Formula	Space group	System	lab value	Functional	Remark	top zone-centre optical mode [cm-1]
AlCWZr	P$\bar{6}$m2, #187	-	-	PET-OMAD-S (machine-learned potential)	without LO-TO splitting	644
β-HgS	-	P = 1 GPa	HgS (F-43m): highest zone-centre phonon 177 cm⁻¹ (film, optical spectra)	GGA-PBEsol	without LO-TO splitting	178
AsIn$_{2}$P	R$\bar{3}$m, #166	-	-	GFN1-xTB (tight binding)	without LO-TO splitting	284
B2 NiGa	Pm-3m	-	-	GGA-PBEsol	without LO-TO splitting	214
InNaO$_{2}$	R$\bar{3}$m, #166	-	-	GGA-PBEsol	without LO-TO splitting	474
Heusler ZrNi2Ga	Fm-3m	-	-	GGA-PBEsol	without LO-TO splitting	225
rock-salt ZrC	Fm-3m	-	zone-centre TO phonon 13 THz (zone-centre optical mode, TO and LO not distinguished)	GGA-PBE	without LO-TO splitting	419
Al$_{2}$GaInP$_{4}$	P$\bar{4}$2m, #111	-	-	PET-OMAD-S (machine-learned potential)	without LO-TO splitting	417
Mo$_{2}$Ti	I4/mmm, #139	-	-	GGA-PBEsol	without LO-TO splitting	264
antifluorite Na2Se	Fm-3m	-	-	PET-OMAD-S (machine-learned potential)	without LO-TO splitting	173
GaN$_{3}$Sc$_{2}$	Immm, #71	-	-	r²SCAN	without LO-TO splitting	608
antiperovskite BInSc$_{3}$	Pm$\bar{3}$m, #221	-	-	PET-OMAD-S (machine-learned potential)	without LO-TO splitting	436
AsCuLi$_{2}$	P6$_{3}$/mmc, #194	-	-	GGA-PBEsol	without LO-TO splitting	429
L12 YPt3	Pm-3m	-	-	r²SCAN	without LO-TO splitting	196
Al$_{2}$Ru$_{3}$Ti	P$\bar{3}$m1, #164	-	-	r²SCAN	without LO-TO splitting	349
CsCl-type InRh	-	-	-	DFT-LDA	without LO-TO splitting	181